marcasite osmium dinitride / HSE06 / lowest optical phonon at the zone centre (negative if imaginary): 178.6 cm⁻¹
Ca4SrBaP4 [C2/m] / mBEEF / volume: 30.3 Å³ per atom
Ca2LiPSe [P4/mmm], -1.5% biaxial strain parallel to (001) / GW (G0W0@r2SCAN) / calculated band gap: 2.59 eV
MgCd2CoO4 [R3m] / PBEsol (remark: not the ground state) / density of states within about 0.2 eV of the Fermi level: 0.277 states/eV per atom / spin polarisation near the Fermi level: -86.06 % / largest spin moment on one atom: 2.441 μB
NiPdZn2 [P4/mmm] / PBEsol / elastic constant C44: 102.9 GPa / Poisson's ratio (Hill average): 0.317 / longitudinal speed of sound in a polycrystal: 5.200 km/s / transverse speed of sound in a polycrystal: 2.692 km/s / elastic Debye temperature: 384.9 K
InGeGaTe3 [I4mm], +1% biaxial strain parallel to (100) / r²SCAN / volume: 28.5 Å³ per atom
magnesium cyanamide (MgCN2) [R-3m], ε_[0001] = +3%, uniaxial / r²SCAN / lattice constant a: 3.231 Å / lattice constant c: 14.55 Å / density: 2.437 g/cm³ / mean distance to the nearest neighbour: 1.477 Å / shortest distance from N to its first shell of neighbours: 1.230 Å / longest distance from N to its first shell of neighbours: 1.230 Å [expt.: unstrained MgCN2 (R-3m): a = 3.273, c = 14.128 Å (powder X-ray diffraction)]
Mn3W3Si2 [R32] / MS-PBEl / density of states within about 0.4 eV of the Fermi level: 0.784 states/eV per atom / energy of mixing from Mn3Si and W3Si in the Pm-3n structure: 9.735 meV/atom